r2SCAN gives TbPt3Zn2 [P63/mmc] a volume of 17 Å^3/atom. r2SCAN+rVV10 predicts that IrGe4 (iridium germanide) [P3_121] has a volume of 17 Å^3/atom. r2SCAN predicts that NaMn3V4O12 (sodium manganese vanadium oxide) [Im-3] has a volume of 10 Å^3/atom. r2SCAN gives thortveitite-type Ca2As2O7 [C2/m] a volume of 14 Å^3/atom. r2SCAN predicts that RbCu2VS4 (rubidium copper vanadium sulfide) [Ama2] has a volume of 23 Å^3/atom. When it is measured, the volume is 22.71 Å³/atom (293 K, diffraction). r2SCAN gives Ag2HgGeSe4 [I-42m] a volume of 27 Å^3/atom. r2SCAN gives A15 Ta3Sn a volume of 19 Å^3/atom. As measured, Ta3Sn (Pm-3n) has a volume of 18.36 Å³/atom (diffraction). r2SCAN+U predicts that Li3NiO3 (lithium nickel oxide) [Pnnm] has a volume of 10 Å^3/atom. r2SCAN predicts that SbO2(OH) [P2_1/c] has a volume of 11 Å^3/atom. r2SCAN gives Fe5Ge (iron germanide) [P-3m1] a volume of 12 Å^3/atom. r2SCAN predicts that Sr3Ir4Si4 (strontium iridium silicide) [I-43m] has a volume of 20 Å^3/atom. r2SCAN+rVV10 gives GaAsSe [Pnma] a volume of 25 Å^3/atom.